Compound  Space group  Method  Remark  Formation energy [eV per atom]  observed
Cl1 O3 Rb1  R3m, no. 160  MS2  -  -0.7  formation enthalpy -392.4 kJ/mol, or -0.8134 eV/atom (298 K)
C1 Hf2 N1  R-3m, no. 166  PET-OMat-S (machine-learned potential)  -  -1.5  -
InAlN2  R3m  PET-OMAD-S (machine-learned potential)  -  -0.6  -
TaAs  P-6m2  PET-OMat-S (machine-learned potential)  -  -0.5  -
LiGaGe  P63mc  PET-OMAD-S (machine-learned potential)  -  -0.3  -
L10 AuCu  P4/mmm, no. 123  MS2  doubtful: it includes the strain energy of another functional's geometry  -0.1  formation enthalpy -18 kJ/mol, or -0.0932 eV per atom (at 320 K, by liquid tin solution calorimetry)
Nb-Mo-Pt compound NbMo5Pt2  P-4m2, no. 115  LDA+SOC  doubtful: it includes the strain energy of another functional's geometry  -0.2  -
In2GaN3  P-3m1  DFT-PBE  -  0.3  -
zirconium titanium carbide (ZrTiC)  R3m, no. 160  DFT-PBE  -  -0.7  -
lead silver sulfide (PbAg2S2)  P-3m1, no. 164  DFT (r2SCAN)  doubtful: it includes the strain energy of another functional's geometry  -0.3  -
Tl2CdCl4  I4/mmm  rSCAN  doubtful: it includes the strain energy of another functional's geometry  -1.2  -
NbTiMo2  Cmmm  PET-OMAD-S (machine-learned potential)  -  -0.1  -